Computed values

According to HSE06, orthorhombic LiNd4AgO8 (space group Cmmm, no. 65) (remark: 4f levels left out) has a calculated band gap of 2.26 eV.
At the HSE06 level, rhombohedral SrBi2Te4 (space group R-3m, no. 166) shows a calculated band gap of 1.00 eV.
According to HSE06, orthorhombic KHo2CuSe4 (space group Cmcm, no. 63) (remark: 4f levels left out) has a calculated band gap of 1.72 eV.
According to DD-r2SCANH with spin-orbit coupling, monoclinic Pb2CrO5 (space group C2/m, no. 12) has a calculated band gap of 3.24 eV. Measurements on Pb2CrO5 (C2/m) find a band gap of 2.4 eV (film, spectral photoconductivity).
At the HSE06 level, tetragonal GaAs (space group I4/mmm, no. 139) shows a calculated band gap of 0.00 eV. Measurements on GaAs (phase not stated) find a band gap of 1.43 eV (low-temperature grown).
At the r2SCAN+rVV10 level, tetragonal ThOSe (space group P4/nmm, no. 129) shows a calculated band gap of 1.16 eV. Experiment gives it a band gap of 1.65 eV (single crystal, single-crystal optical absorption).
At the HSE06 level, triclinic NbSe4 (space group P-1, no. 2) shows a calculated band gap of 0.57 eV.
According to DD-r2SCANH with spin-orbit coupling, triclinic LuMoO4 (space group P-1, no. 2) has a calculated band gap of 2.37 eV.
At the r2SCANh level, Sr3Ga2O6 (space group R-3) shows a calculated band gap of 4.28 eV.
At the HSE06 level, hexagonal Zn2InGaO5 (space group P6_3/mmc, no. 194) shows a calculated band gap of 3.06 eV. Experimentally, it has a band gap of 3.16 eV (powder, diffuse reflectance).
According to HSE06, MgO (space group Pm-3m) has a calculated band gap of 4.19 eV. In the lab, MgO (Fm-3m) shows a band gap of 7.77 eV.
According to r²SCAN, AgCoF6 (space group P-1) has a calculated band gap of 0.49 eV.
At the HSE06 level, Mg3Ga2S6 (space group R3) shows a calculated band gap of 3.19 eV.
According to r²SCAN, tetragonal Bi2O2S (space group I4/mmm, no. 139) has a calculated band gap of 1.21 eV.
According to DD-RSH-CAM with spin-orbit coupling, trigonal Mg3Se2S (space group P-3m1, no. 164) has a calculated band gap of 3.13 eV.
At the DD-r2SCANH level, hexagonal CaP (space group P-62m, no. 189) shows a calculated band gap of 1.26 eV.
According to DD-r2SCANH with spin-orbit coupling, monoclinic BaTi5O11 (space group P2_1/c, no. 14) has a calculated band gap of 4.75 eV.
At the DD-RSH-CAM with spin-orbit coupling level, orthorhombic Ti3GeO8 (space group C222, no. 21) shows a calculated band gap of 5.08 eV.
According to HSE06, RaGa4O7 (space group Pnma) has a calculated band gap of 4.47 eV.
According to HSE06, tetragonal AgCuHgSnS4 (space group I-4, no. 82) has a calculated band gap of 0.76 eV.
At the r2SCAN0 level, rhombohedral Sr2Hf7O16 (space group R-3, no. 148) shows a calculated band gap of 7.28 eV.
According to TASK, rhombohedral AgGaGeO4 (space group R3c, no. 161) has a calculated band gap of 3.30 eV.
According to HSE06, monoclinic Hg3TeS2 (space group C2, no. 5) has a calculated band gap of 1.38 eV.
According to r2SCANh, hexagonal LuGaO3 (space group P6_3cm, no. 185) has a calculated band gap of 4.37 eV.